| Formula | Space group | Case | Method | Remark | Result | expt. |
|---|---|---|---|---|---|---|
| KCuO | I4/mmm | - | r2SCAN meta-GGA | - | lattice parameter a 9.262 Å; c-axis length 5.487 Å | a = 9.35, c = 5.44 Å (diffraction) |
| CaRuIrSi2 | I-4m2 | neutral Ir vacancy (VIr), 25-atom cell | DFT-LDA | - | average DOS within approximately ±0.4 eV of the Fermi level 0.490 states/eV per atom | - |
| PdNi2Sn4(110) slab | C2/m | 11.6 Å film | HSE12s | doubtful: it includes the strain energy of another functional's geometry | surface energy σ 1.12 J/m2 | - |
| MgCo6P4 | P-6m2 | S replacing P (SP) (9-fold site), 1 in 12 | HSE06 hybrid DFT | doubtful: it includes the strain energy of another functional's geometry | substitutional energy 1.60 eV | - |
| Cd3Zn2SeTe4 | R3m | (11-20) surface, 6.6 Å film | HSE06 hybrid DFT | - | theoretical bandgap energy 2.32 eV | - |
| Nb2Ir2In | P4/mbm | - | r2SCAN+D3(BJ)-ATM | - | average volume per atom 17.3 Å3/atom | - |
| H2ZnSO5 | C2/c | neutral Zn vacancy (VZn), 36-atom cell, from the pure elements | r2SCAN meta-GGA | - | defect formation enthalpy ΔHf 7.30 eV | - |
| InAl2Sb3 | Pm | neutral Sb-on-In antisite (site 2 of 2), 48-atom cell | r2SCAN meta-GGA | - | average outward breathing displacement of the defect's nearest neighbours 0.141 Å; max. displacement of host atoms 0.213 Å | - |
| Y6ZnTe2 | P-62m | - | HSE06 hybrid DFT | - | average DOS within approximately ±0.4 eV of the Fermi level 0.947 states/eV per atom | - |
| ScAl5N6 | P31m | neutral Al vacancy (VAl) (site 2 of 2), 36-atom cell | HLE17 | - | net spin magnetisation per cell 3 Bohr magnetons; highest spin moment of any atom 0.578 Bohr magnetons | - |
| Ca4YIn5(110) slab | P4/mmm | 5.4 Å film | DFT-LDA | - | average DOS within approximately ±0.2 eV of the Fermi level 0.903 states/eV per atom | - |
| Hf6PtSe2 | P-62m | - | DFT (PBEsol) | - | formation energy -0.74 eV per atom | - |
| 4H-Ge | P6_3/mmc | substitutional Cr impurity (CrGe) (site 2 of 2), 1 in 32 | r2SCAN meta-GGA | doubtful: the moment doesn't fit the electron count, so bands are partly filled on this k-mesh | theoretical highest occupied to lowest unoccupied eigenvalue gap 0.000 eV | - |
| IrCo6Ni5 | Cmmm | neutral Co vacancy (next to 4 Co, 1 Ir and 7 Ni), 36-atom cell | HSE12s | doubtful: the cells may be in different spin or electronic states, so their differences needn't come from the stated change | average DOS within approximately ±0.4 eV of the Fermi level 0.215 states/eV per atom; spin polarization near EF -12.57 %; net spin magnetisation per cell 53.47 Bohr magnetons; highest spin moment of any atom 2.458 Bohr magnetons | - |
| LaNiGeN | P4/nmm | neutral Ni-on-Ge antisite (NiGe), 32-atom cell | r2SCAN+rVV10 | - | average DOS within approximately ±0.4 eV of the Fermi level 0.464 states/eV per atom | - |
| Sr6GeN2(010) slab | C2/m | 10.5 Å film | r2SCAN meta-GGA | - | surface energy σ 0.45 J/m2 | - |